formula & space group & case & theory & remark & result & experimental value \\
\hline
SnMgO2 & P4mm & - & MACE-MPA-0 (machine-learned potential) & doubtful: it includes the strain energy of another functional's geometry & enthalpy of formation -1.9 eV per atom & - \\
K3BiO3 & P213 & under biaxial strain of -2.25% in the (111) plane, other dimensions fixed & PET-OMAD-S+D3(BJ) (machine-learned potential) & - & strain energy per atom 3.721 meV atom⁻¹; mean in-plane normal stress in the tension-positive convention -1.475 GPa & - \\
cubic Ba2BiTaO6 & Fm-3m & -0.8% biaxial strain in the (001) plane & HSE06 & - & calculated Eg (direct) 3.728 eV & Ba2BiTaO6 (R-3): band gap 3.2 eV (film, 40 nm, optical absorption) \\
MoSeTe & - & sheet, +0.75% uniaxial strain in its plane, at right angles to a shortest lattice vector & HSE06@PBE & doubtful & VBM depth below vacuum 5.6 eV & - \\